DFT results

* Li2ZnSnSe4 (space group I-4), +1% biaxial strain in the (001) plane: GLLB-SC average electron effective mass 0.32 m0
* cubic spinel ZnIn2O4: SevenNet-l3i5 (machine-learned potential) longitudinal sound speed in the polycrystalline material 5.816 km/s, S-wave velocity of the polycrystalline material 2.982 km/s, Debye temperature ΘD from the average sound velocity 419.9 K
* Zn5C2Te (space group P-62m), (0001)-plane biaxial strain: -1%: MACE-MPA-0+D3(BJ) (machine-learned potential) lowest zone-centre optic mode frequency (negative when imaginary) 33.65 cm^-1
* molybdenum arsenide MoAs (space group I4_1md), using the NbAs cell parameters: WC calculated band gap 0.0 eV
* hafnium vanadium carbide HfVC (space group P3m1): r2SCAN formation energy -0.6 eV/atom
* FeO (space group Fm-3m): LDA unit cell dimension a 4.176 angstrom, crystallographic density Dx 6.552 g/cm³, mean distance to the closest neighbouring atom 2.088 angstrom, shortest bond length from O to its first coordination sphere 2.088 angstrom, distance from O to its farthest first-shell neighbor 2.088 angstrom [measured: a = 4.299 Å (rock salt, 299 K), density = 5700 kg/m³ (cubic, 298 K)]
* cubic ReO3, (110)-plane biaxial strain: +1.5%: PBEsol volume 14 Å^3/atom [measured: unstrained ReO3 (Pm-3m): volume = 13.02 Å³/atom (diffraction)]
* ScNbSi4 (space group I4/mmm): PBE volume 18 Å^3/atom
* polar orthorhombic ZrO2: LAK (remark: doubtful: it includes the strain energy of another functional's geometry) formation energy -3.8 eV/atom [measured: ZrO2 (monoclinic, P21/c): formation enthalpy = -1101 kJ/mol]
* In4PN3 (space group P-43m): GFN1-xTB (tight binding) bulk modulus K 73 GPa
* MoFe2Al intermetallic (space group Fm-3m): PBEsol (remark: not the ground state) volume 12 Å^3/atom
* R8 Si (space group R-3): RPBE (remark: doubtful: it includes the strain energy of another functional's geometry) energy with respect to the hexagonal diamond structure 170.1 meV/atom
* AuCdVF6 (space group P-31c): PBE+U magnetic moment per atom 0.2 μ_B/atom
* CoZnO2 (space group Cm), -2.25% biaxial strain in the (001) plane, other dimensions held: rigid-ion Morse (force field) strain-induced change in total energy 12.29 meV/atom, average in-plane normal stress (+ tensile, − compressive) -7.794 GPa
* ordered Ga0.75Al0.25As (space group Cm), +4.5% [001] uniaxial strain, lateral dimensions fixed: PBEsol (remark: doubtful: the gap is so narrow that the bands may be inverted) average electron effective mass 0.03 m0
* MoMnB4 (space group Pmmm): PBEsol magnetic moment per atom 0.0 μ_B/atom